Computed values

The (11-20) surface of GaBP2 in P3m1 (3.5 Å film) was studied in DFT-HSE06, where its calculated band gap equals 2.10 eV.

a (010)-oriented ZnInNO surface in Pmc2$_1$ (5.8 Å thin film) was studied in PET-OMat-S (machine-learned potential) (remark: doubtful: the cells may differ in a second way, such as a distortion that only some of them made, so their differences needn't come from the stated change), where its surface energy equals 0.45 J m-2.

Within DFT-PBEsol, Nb$_8$In in I4/mmm is found to have a density of states within about 0.2 eV of the Fermi energy of 1.030 states/eV per atom, a modulus of rigidity (Hill average) of 40.84 GPa, a modulus of elasticity (Hill average) of 113.5 GPa, a second-order elastic constant C$_{11}$ of 207.7 GPa, a second-order elastic constant C$_{12}$ of 164.5 GPa and a second-order elastic constant C$_{13}$ of 134.2 GPa.

a (10-10)-oriented Ti$_3$MoAl$_2$ surface in P-3m1 (11.6 Å thin film) was studied in DFT (LDA), where its density of states within about 0.2 eV of the Fermi energy equals 0.761 states/eV per atom.

Substitutional Co on the Pt site in BiAlPt2Zr2 in Fdd2, No. 43 (1 in 8) was studied in DFT-HSE06 (remark: doubtful: it includes the strain energy of another functional's geometry), where its energy of substitution equals 2.94 eV.

Within vdW-DF2, a (11-20)-oriented ordered YTe$_{0.5}$S$_{0.5}$ surface in P6$_3$/mmc (4.0 Å thin film) is found to have a density of states within about 0.2 eV of the Fermi energy of 0.814 states/eV per atom.

Within PBEsol+D3(BJ), zinc diphosphide in Pna2$_1$ is found to have a bulk elastic modulus of 84 GPa. Measurements on ZnP2 (P43212) find a bulk modulus of 62.91 GPa (listed as experimental).

A neutral Ir interstitial in La2VIr4Si3 in P-4m2 (30-atom cell) was studied in r2SCAN+D3(BJ), where its density of states within about 0.4 eV of the Fermi energy equals 0.516 states/eV per atom and its largest local spin magnetic moment μ$_{spin}$ equals 0.967 μ_B.

A S$_\text{P}$ center in AcZnPO in P4/nmm (substituted fraction x = 1/8) was studied in r2SCAN+D3(BJ)-ATM (remark: doubtful), where its energy of substitution equals -0.47 eV.

Within DFT-r2SCAN, a neutral V$_\text{Zr}$ center in SnZrCl$_6$ in R-3 (32-atom simulation cell) is found to have a largest local spin magnetic moment μ$_{spin}$ of 0.245 μ_B.

a (10-11)-oriented hexalithium uranate surface in R-3m (15.5 Å thin film) was studied in HISS+SOC, where its EA equals 1.33 eV.

a (100)-oriented B$_2$NP surface in P-4m2 (13.0 Å thin film) was studied in TPSS, where its EA equals 4.69 eV.